First-principles data

ordered Si$_{0.625}$Ge$_{0.375}$ (P-43m) | GGA-PBE (remark: doubtful) | enthalpy of mixing ΔH$_{mix}$ with respect to pure Fd-3m germanium and Fd-3m silicon 25.75 meV per atom
Al$_2$NP(11-20) (P3m1), 5.2-Å-thick slab | DFT-LDA | surface energy 0.9 J/m^2
WS$_2$, two-dimensional crystal | PET-OMat-S (machine-learned potential) | Γ-point frequency of the computational cell's topmost phonon branch 425.5 cm-1
6R-TaS$_2$, two-dimensional crystal, 1 ML | r²SCAN | WF 5.1 eV [measured: TaS2 (P63/mmc): work function = 5.6 eV]
α-CaH$_2$(010), 7.1-Å-thick slab | PET-MAD-S 1.6+D3(BJ) (machine-learned potential) | surface energy 0.9 J/m^2
ordered CdS$_{0.5}$Se$_{0.5}$ (Pm) | HSE03 | calculated largest energy gap near the Fermi level 1.474 eV | calculated energy gap between occupied and unoccupied states 1.474 eV
Nb$_6$AlSn (Pm-3) | LAK | density of states within about 0.4 eV of the Fermi energy 1.101 states/eV per atom
Mg$_2$AgZn(110) (Fm-3m), 9.4-Å-thick slab | r²SCAN | density of states within about 0.2 eV of the Fermi energy 0.336 states/eV per atom
SrZrBi$_2$ (R-3m) | PET-OMat-S (machine-learned potential) | bulk modulus B 46 GPa
HfTa$_2$C$_3$ (P2/m) | PET-OMat-S (machine-learned potential) | G$_{Hill}$ 190.3 GPa | Hill-averaged Young's modulus 466.9 GPa | Poisson's ratio from the Hill-averaged bulk and shear moduli 0.227
α-quartz SiO$_2$(0001) (P3$_2$21), 5.5-Å-thick slab | GGA-PBEsol | IP 8.3 eV [measured: SiO2 (amorphous): ionisation energy = 9.4 eV]
HfTaNbC$_3$(11-20) (P3m1), 8.0-Å-thick slab | GGA-PBEsol | mean distance to the closest neighbouring atom 2.147 Å | vertical distance between the film's topmost and bottommost nuclei 6.325 Å | shortest interatomic distance d$_{min}$ 2.067 Å
WGe$_2$(001) (I4/mmm), 12.3-Å-thick slab | GGA-PBEsol | density of states within about 0.2 eV of the Fermi energy 0.706 states/eV per atom
In$_4$AlP$_3$Sb$_2$ (Cm) | PET-MAD-S 1.6 (machine-learned potential) | cell volume per atom 28 Å3/atom
HfWTe$_8$(110) (P422), 9.3-Å-thick slab | GGA-PBE | density of states within about 0.2 eV of the Fermi energy 0.461 states/eV per atom
TiW(001) (P2$_1$/m), 5.1-Å-thick slab | GGA-PBE (remark: doubtful: it includes the strain energy of another functional's geometry) | surface energy 2.6 J/m^2